First-principles data

Formula, Symmetry, Method, Mean atomic volume [Å^3/atom], observed
alpha-Nb2C, No. 62, r2SCAN+D4, 14.0, -
zinc blende GaP, No. 216, optB86b-vdW, 20.6, volume = 20.24 Å³/atom (diffraction)
D03 Fe3Ga, No. 225, LAK, 13.1, Fe3Ga (Pm-3m): volume = 12.67 Å³/atom (diffraction)
ThOSe, No. 129, optB88-vdW, 19.4, "volume = 18.88 Å³/atom (100 K, diffraction)"
Zr5Sn3, No. 193, PBE+D3, 22.1, -
Mo5Ge3, P63/mcm, B3LYP, 15.7, -
ReCl3, No. 166, r2SCAN+D4, 26.1, volume = 26.13 Å³/atom (diffraction)
mixed-valence perovskite CsAuCl3, -, LAK, 31.1, volume = 30.49 Å³/atom (diffraction)
K2Sn2S5, C2/c, optB86b-vdW, 26.3, -
lorándite TlAsS2, -, LAK, 29.3, volume = 25.86 Å³/atom (diffraction)
Tl4Ta2S11, No. 2, LAK, 28.3, volume = 25.74 Å³/atom (diffraction)
K3B6O10Cl, R3m, PBE0, 13.1, "volume = 12.91 Å³/atom (293 K, diffraction)"
NaBaP3O9, No. 19, DFT (PBEsol), 14.1, volume = 14.02 Å³/atom (diffraction)
L21 Pd2TiIn, -, r2SCAN+D4, 16.3, -
delta-AlO(OH), No. 31, vdW-DF2, 7.7, volume = 7.05 Å³/atom (diffraction)
D022 VAl3, -, rev-vdW-DF2, 14.6, -